DFT results

Calculations on PbGeC2 [P-4m2, No. 115] (+1% uniaxial strain along [110]) with GGA-PBEsol yield an a of 3.461 angstrom, a c of 4.959 angstrom, a mass density of 8.493 g/cc, a mean nearest-neighbour distance of 2.079 angstrom, a minimum first-shell distance around Pb of 2.247 angstrom and a maximum distance from Pb to its first-shell neighbors of 2.247 angstrom. With HSE06@PBE, we obtain for Zn5S3Te2 [C2, No. 5] a computed band gap E_g of 2.54 eV. Calculations on Ag2TaNbO6 [R-3, No. 148] with GGA-PBEsol yield an enthalpy of formation of -1.96 eV per atom. Calculations on SrAg2Si2 [I4/mmm] with PET-OMAD-S (machine-learned potential) yield an enthalpy of formation of -0.35 eV per atom. Calculations on B2 NbRu [Pm-3m] with LDA+SOC yield a V/N of 15.4 Å³ per atom. Experiment gives it a volume of 16.14 Å³/atom (diffraction). Calculations on Lu2AsPO8 [I-4m2, No. 119] with GGA-PBEsol yield a static dielectric constant of 9.8. Calculations on Bi2FeAlO6 [R3] (+2.25% shear strain between [0001] and [11-20]) with GGA-PBEsol yield a largest local magnetic moment (spin contribution) of 3.949 μ_B, an energy difference ΔE with respect to the unstrained lattice of 0.894 meV atom⁻¹ and a τ_shear of 1.122 GPa. With PET-OMat-S (machine-learned potential), we obtain for cubic dilithium sulfide a V/N of 15.4 Å³ per atom. Measurements on Li2S (Fm-3m) find a volume of 15.62 Å³/atom (diffraction). Calculations on Mg2SnGeO6 [R3] (+1.6% uniaxial strain along [1-100]) with rigid-ion Morse (force field) yield an energy difference ΔE with respect to the unstrained lattice of 2.130 meV atom⁻¹ and a uniaxial stress σ (positive in tension) of 3.942 GPa. With GGA-PBEsol, we obtain for La2GaAl2As [Imm2, No. 44] a near-Fermi-level density of states (DOS, window half-width ≈ 0.2 eV) of 0.234 states/eV per atom. With MACE-MPA-0 (machine-learned potential), we obtain for Heusler Co2MnSi [Fm-3m, No. 225] a V/N of 11.0 Å³ per atom. Experimentally, it has a volume of 11.09 Å³/atom (diffraction). With vdW-DF-cx, we obtain for AgCu2Sn [P3m1, No. 156] (remark: doubtful) a near-Fermi-level density of states (DOS, window half-width ≈ 0.2 eV) of 0.317 states/eV per atom.